Computed values

crystal, space group, case, theory, remark, result, measured
fcc copper, -, -, PBEsol, doubtful, density of states within about 0.4 eV of the Fermi energy 0.297 states/eV per atom, -
Mo, Im-3m, "(110) surface, 15.6 Å film", PBE, -, specific surface energy 2.9 J/m^2, Mo (Im-3m): mean surface energy 1.96 J/m² (solid at melting point)
Ba2HfZrO6, P4/mmm, "F substituting for O (next to 2 Hf), 1 in 18", AM05, doubtful: it includes the strain energy of another functional's geometry, energy of substitution 0.9 eV, -
TaMo3S4Se4, P3m1, -, rev-vdW-DF2, -, unit-cell edge length a 3.270 angstrom; c-axis lattice parameter 25.26 angstrom, -
Na2HgO2 (110), I4/mmm, film thickness 4.9 Å, PBE0@PBE, -, theoretical Eg^dir 4.378 eV, -
SnSTe, P3m1, "2D form, 2-layer-thick film", r2SCAN+D3(BJ), -, density of states within about 0.2 eV of the Fermi energy 0.253 states/eV per atom, -
SnSSe, C2/m, -, PBE+D3(BJ), doubtful, electron band mass 0.32 m_0, -
hcp Ru, P63/mmc, -, PBE, -, density of states within about 0.2 eV of the Fermi energy 0.811 states/eV per atom; mean Fermi speed 6.702 10⁵ m/s, -
Al8As7Sb, C2, -, r2SCAN, -, unit-cell edge length a 12.83 angstrom; lattice parameter b 5.739 angstrom; c-axis lattice parameter 11.48 angstrom, -
tetradymite-type Bi2Te2Se, R-3m, "sheet, 2 layers", vdW-DF2, -, CBM depth below vacuum 5.0 eV, -
Ge3Si, R3m, "P atom occupying a Ge lattice site (next to 1 Ge and 3 Si), site fraction 1/21", PBEsol, doubtful, energy of substitution 0.5 eV, -
TaAsCl, R3m, "2D form, 1 monolayer", LDA, doubtful, WF 5.2 eV, -
Sc4InN5 (001), I4/m, film thickness 9.1 Å, LDA, -, CBM depth below vacuum 3.2 eV, -
lithium chloride, R-3m, with +1% equibiaxial strain applied parallel to (111), HSE06@PBE, -, theoretical widest gap in the density of states around EF 7.710 eV; theoretical HOMO-LUMO energy gap ΔEHL 7.710 eV, "unstrained LiCl (NaCl structure, Fm-3m): band gap 9.5 eV (approximate value)"
Pb2SnSe2Te, Imm2, "(100) surface, 6.5 Å film", HSE06, "doubtful: the step to a band edge, which was taken from another method's bands, may not hold here", theoretical Eg^dir 0.234 eV, -
wurtzite aluminum antimonide (11-20), P63mc, film thickness 8.7 Å, PBEsol, -, specific surface energy 0.6 J/m^2, -
LaYAl2O6, Imm2, "Sr substituting for La, 1 in 4", PBEsol, -, unit-cell edge length a 5.280 angstrom; lattice parameter b 7.474 angstrom; c-axis lattice parameter 5.320 angstrom; mean dopant-site bond length (CN = 12) 2.693 angstrom; change in cell volume per atom -0.084 %, -
NiCu5, P2/m, -, PBE, -, minimum distance between any two atoms 2.525 angstrom, -
GeSiO4, P21, -, RPBE, -, theoretical band gap 4.5 eV, -
H4MgCdO4, C2/m, -, PBE+D3(BJ), -, volume 9 Å³ per atom, -
lithium gallium oxide (110), P4/mmm, film thickness 6.4 Å, PBE, -, specific surface energy 0.4 J/m^2, -
SiGe, R-3m, "C atom occupying a Ge lattice site, -1% (0001) biaxial strain ({111} of the parent cubic lattice), 1 out of 14 replaced", PBEsol, -, unit-cell edge length a 3.893 angstrom; c-axis lattice parameter 18.86 angstrom; mean dopant-site bond length (CN = 4) 2.017 angstrom; change in cell volume per atom -2.314 %, -
TiNbAlC, P-6m2, "(11-20) surface, 6.1 Å film", PBE, -, WF 3.4 eV, -
rhombohedral germanium monoselenide, -, -, PBE, -, theoretical widest gap in the density of states around EF 0.282 eV; theoretical HOMO-LUMO energy gap ΔEHL 0.282 eV, GeSe (Pnma): band gap 1.2 eV (optical)
ZrCrCN, P3m1, -, PET-OMat-S (machine-learned potential), -, volume 11 Å³ per atom, -
GaAl11, Amm2, -, PBEsol, -, unit-cell edge length a 9.391 angstrom; lattice parameter b 2.853 angstrom; c-axis lattice parameter 14.69 angstrom, -
ZrCd2, I4/mmm, -, PBEsol, -, volume 20 Å³ per atom, -
Ti2Zn5Rh, I4/mmm, -, PET-OMAD-S (machine-learned potential), -, formation enthalpy -0.3 eV per atom, -
NiHg2CdPb2, R-3m, -, PBEsol, -, volume 24 Å³ per atom, -
Au2In3Sn, R3m, "Cd atom occupying a Sn lattice site, site fraction 1/4", PBE, doubtful: it includes the strain energy of another functional's geometry, energy of substitution -0.2 eV, -
AgPt3Au2, C2, -, PBEsol, -, formation enthalpy 0.0 eV per atom, -
2H ε-gallium(II) selenide, -, "2D form, 4-layer-thick film", HSE06@PBE, -, ionization energy 5.5 eV, GaSe (P-6m2): ionisation energy 5.4 eV (ultraviolet photoemission in ultrahigh vacuum)